When Y$_{2}$HfMo$_{2}$Ge$_{4}$ (P2$_{1}$/c, #14) is calculated with DFT (r2SCAN), the volume per atom is 18 Å^3/atom.
We ran hybrid DFT (HSE06) on Y$_{2}$OsO$_{6}$ (P4$_{2}$/mnm, #136) and found that its calculated direct band gap is 0.79 eV.
When CsBa6Ru3Os2O18 (P-3m1) is calculated with DFT-PBEsol, the total magnetic moment per atom is 0.0 μB/atom.
When Ni$_{6}$Mo$_{2}$Sb$_{2}$O$_{17}$ (R32, #155) is calculated with r²SCAN+U+rVV10, the incompressibility is 83 GPa.
When indium(III) oxide (C2/m, #12) is calculated with DFT (r2SCAN), the volume per atom is 13 Å^3/atom. In the lab, In2O3 (R-3c) shows a volume of 12.61 Å³/atom (diffraction).
When a (02$\bar{2}$1)-oriented surface of La$_{2}$GaAlO$_{6}$ (R$\bar{3}$, #148) is calculated with DFT (r2SCAN), the surface formation energy is 1.5 J m⁻².
When KZr$_{2}$Se$_{4}$ (Cmcm, #63) is calculated with r²SCAN+rVV10, with faces that a learned potential relaxed and DFT didn't, the E$_{f}$ (5 nm NP, from slabs relaxed by MLIP, not DFT) is -1.443 eV atom⁻¹.
We ran hybrid DFT (HSE06) on HgCdSi$_{2}$As$_{4}$ (I$\bar{4}$, #82) and found that its calculated E$_{g}$ is 1.0 eV.
When a (01$\bar{1}$4)-oriented surface of Al$_{5}$Cr$_{2}$V$_{5}$O$_{18}$ (P$\bar{3}$, #147) is calculated with DFT (r2SCAN), the surface formation energy is 1.5 J m⁻².
When InIrTeS$_{3}$ (P3m1, #156) is calculated with r²SCAN+rVV10, the mass per unit volume is 6.43 g/cm³, the energy relative to competing phases is 204 meV/atom and the energy of cohesion is 4.03 eV atom⁻¹.
We ran hybrid DFT (HSE06) on InO(NO$_{3}$) (P2$_{1}$/c, #14) and found that its calculated direct band gap is 4.06 eV and its calculated E$_{g}$^SOC is 4.06 eV.
When HgZnSn$_{2}$P$_{4}$ (I$\bar{4}$2m, #121) is calculated with hybrid DFT (HSE06), the calculated E$_{g}$ is 0.8 eV.
When a (100)-oriented surface of CaCu$_{5}$V$_{2}$O$_{12}$ (Pn$\bar{3}$, #201) is calculated with DFT (r2SCAN), the surface formation energy is 0.9 J m⁻².
When TiSiSe (P4/nmm, #129) is calculated with r²SCAN+rVV10, the mass per unit volume is 5.28 g/cm³, the energy of cohesion is 5.12 eV atom⁻¹ and the density of states at the Fermi level is 0.129 per eV per atom.
When Ba$_{2}$Ag$_{6}$As$_{5}$ (I4/mmm, #139) is calculated with DFT (r2SCAN), the heat of formation is -0.4 eV atom⁻¹.
We ran r²SCAN+rVV10 on CuAlSi$_{2}$N$_{4}$ (I$\bar{4}$, #82) and found that its mass per unit volume is 4.31 g/cm³, its energy relative to competing phases is 77 meV/atom and its energy of cohesion is 5.71 eV atom⁻¹.